Computed values

Ba4AgAu2Bi (space group R3m), R3m order with 25% unlike pairs by HSE12s => density of states within about 0.4 eV of the Fermi level 0.538 states/eV per atom
Cu9In2Ge (space group P4/mmm), (110)-plane biaxial strain: +1% by BEEF-vdW => density of states within about 0.4 eV of the Fermi level 0.330 states/eV per atom, energy relative to the unstrained cell 1.513 meV/atom, mean in-plane stress, positive in tension 1.710 GPa
Ni2Pd2Au3In2 (space group P-1), P-1 configuration, 43% heteroatomic pairs by DFT (r2SCAN) => density of states within about 0.4 eV of the Fermi level 0.454 states/eV per atom, energy relative to the Cm order -17.62 meV/atom
Sc8ZrC6 (space group R-3), under 1.5 GPa by hybrid DFT (HSE06) => density of states within about 0.4 eV of the Fermi level 0.309 states/eV per atom
W16AgAu (space group C2/m) by hybrid DFT (HSE06) => density of states within about 0.4 eV of the Fermi level 0.507 states/eV per atom
Ti3C (space group Pnma) by HISS => density of states within about 0.4 eV of the Fermi level 0.240 states/eV per atom
RuSn2 (space group I4/mcm) by vdW-DF-cx => density of states within about 0.4 eV of the Fermi level 0.683 states/eV per atom
Nb3GeO6 (space group P6322) by DFT (r2SCAN) => density of states within about 0.4 eV of the Fermi level 0.443 states/eV per atom
molybdenum dioxide (MoO2) (space group Pa-3) by OFR2 => density of states within about 0.4 eV of the Fermi level 0.313 states/eV per atom, spin polarisation near the Fermi level 60.53 %, largest spin moment on one atom 1.827 μB
Ga6Al2N5Sb3 (space group R3m) by DFT-PBEsol => density of states within about 0.4 eV of the Fermi level 0.165 states/eV per atom
Sn7Ge4C (space group P3m1) by DFT (LDA) => density of states within about 0.4 eV of the Fermi level 0.203 states/eV per atom
SrCu2NiF8 (space group P2/m) by SOGGA (remark: not the ground state) => density of states within about 0.4 eV of the Fermi level 0.514 states/eV per atom, spin polarisation near the Fermi level -81.92 %, largest spin moment on one atom 1.755 μB
HfZr2Pt4Ge4 (space group Immm) by DFT-PBEsol (remark: doubtful: the average over energy may be far from the value at the Fermi level itself, and can even change the other way) => density of states within about 0.4 eV of the Fermi level 0.356 states/eV per atom
Zr5Se8 (space group R-3m) by vdW-DF3-opt2 => density of states within about 0.4 eV of the Fermi level 0.429 states/eV per atom
CaLaIr3Rh (space group R-3m) by SG4 => density of states within about 0.4 eV of the Fermi level 0.812 states/eV per atom
AgCuHgGeS4 (space group Ama2) by N12 => density of states within about 0.4 eV of the Fermi level 0.375 states/eV per atom
V2Sn2S7Se (space group P3m1) by optB86b-vdW => density of states within about 0.4 eV of the Fermi level 0.401 states/eV per atom, spin polarisation near the Fermi level 77.38 %, largest spin moment on one atom 1.130 μB
PbSeS (space group P4/mbm) by DFT-PBEsol => density of states within about 0.4 eV of the Fermi level 0.086 states/eV per atom
In3Al2B2N7 (space group I4mm), at 9 GPa by TPSS => density of states within about 0.4 eV of the Fermi level 0.094 states/eV per atom
Sr3Fe2O4Cl2 (space group I4/mmm) by DFT (r2SCAN) => density of states within about 0.4 eV of the Fermi level 0.232 states/eV per atom, spin polarisation near the Fermi level -69.06 %, shear modulus (Hill average) 44.24 GPa, Young's modulus (Hill average) 110.6 GPa, elastic constant C11 155.0 GPa, elastic constant C12 97.21 GPa
ZrCo6Sn4Si2 (space group P-6m2), keeping the ZrCo6Ge4Si2 lattice by DFT-PBEsol => density of states within about 0.4 eV of the Fermi level 0.680 states/eV per atom
MnN (space group I4/mmm) by DFT-PBEsol => density of states within about 0.4 eV of the Fermi level 0.542 states/eV per atom, largest spin moment on one atom 2.758 μB; vs experiment: MnN (theta-MnN, tetragonally distorted NaCl type, I4/mmm): ordered moment 3.3 μB (for Mn, 300 K, neutron powder diffraction)
Au3Ge (space group Pmmn) by DFT (r2SCAN) => density of states within about 0.4 eV of the Fermi level 0.257 states/eV per atom
Sn3Cd3S2Te4 (space group Pm), keeping the Sn3Ge3S2Te4 lattice by DFT-PBEsol => density of states within about 0.4 eV of the Fermi level 0.214 states/eV per atom
Al9Y3N2 (space group P-3m1) by PBEsol+SOC => density of states within about 0.4 eV of the Fermi level 0.458 states/eV per atom
Ta2Cr2AlC3 (space group P63/mmc), (0001)-plane biaxial strain: -0.5% by MGGAC => density of states within about 0.4 eV of the Fermi level 0.216 states/eV per atom, spin polarisation near the Fermi level -5.55 %, largest spin moment on one atom 1.867 μB
Ta6W5Mo (space group Immm) by DFT (r2SCAN) => density of states within about 0.4 eV of the Fermi level 0.741 states/eV per atom
Y3Ni4Ge4 (space group Immm) by DFT (LDA) => density of states within about 0.4 eV of the Fermi level 0.625 states/eV per atom
Cr4InTe8 (space group F-43m), spins parallel by DFT-PBEsol => density of states within about 0.4 eV of the Fermi level 0.329 states/eV per atom, spin polarisation near the Fermi level 59.91 %, largest spin moment on one atom 2.914 μB
Ga3N2Sb (space group R3) by DFT (r2SCAN) => density of states within about 0.4 eV of the Fermi level 0.065 states/eV per atom
VTaS4 (space group P2/c) by HISS (remark: doubtful: the cells may be in different spin or electronic states, so their differences needn't come from the stated change) => density of states within about 0.4 eV of the Fermi level 0.227 states/eV per atom
TaNbW2Co8 (space group P3m1), uniaxially strained by -4.5% along [1-100] by MS1 => density of states within about 0.4 eV of the Fermi level 1.240 states/eV per atom